Computed values

compound; symmetry; system; functional; volume [Å³ per atom]; experiment
SnGe2O6; C222; at 2.5 GPa; DFT-PBE; 18.1; -
Cd₄As₂S; P3m1; -; DFT (LDA); 27.6; -
Cu6TaNbTe8; P-42m; -; PET-OMAD-S (machine-learned potential); 25.3; -
Cu2GaAlSe4; I-4; -; DFT-PBEsol; 21.4; -
Ag3Sn; P-6m2; at 7.5 GPa; WC; 17.5; Ag3Sn (Pmmn) at ambient pressure: volume = 18.49 Å³/atom (diffraction)
B₂AsSb; P3m1; -2.4% biaxial strain in the (0001) plane; DFT-PBE; 15.4; -
ordered Sn₀.₅Ge₀.₅S₀.₂₅Se₀.₇₅; R3̄m; +0.8% biaxial strain in the (0001) plane; DFT-PBE; 24.9; -
Al₂Cu; P3̄m1; +2% biaxial strain in the (0001) plane; DFT (LDA); 14.3; unstrained Al2Cu (I4/mcm): volume = 14.96 Å³/atom (diffraction)
rhombohedral elemental antimony; R3̄m; -0.5% biaxial strain in the (0001) plane; revPBE+D3(BJ); 28.8; unstrained Sb (R-3m): volume = 29.99 Å³/atom (78 K, diffraction)
BaPbCu₂O₄; Amm2; -; DFT-PBE; 16.2; -
Si₃P₄; P6₃/m; -; DFT-PBE; 21.8; -
Cu₂ZnPbS₄; Pmn2₁; -; PET-OMat-S (machine-learned potential); 21.1; -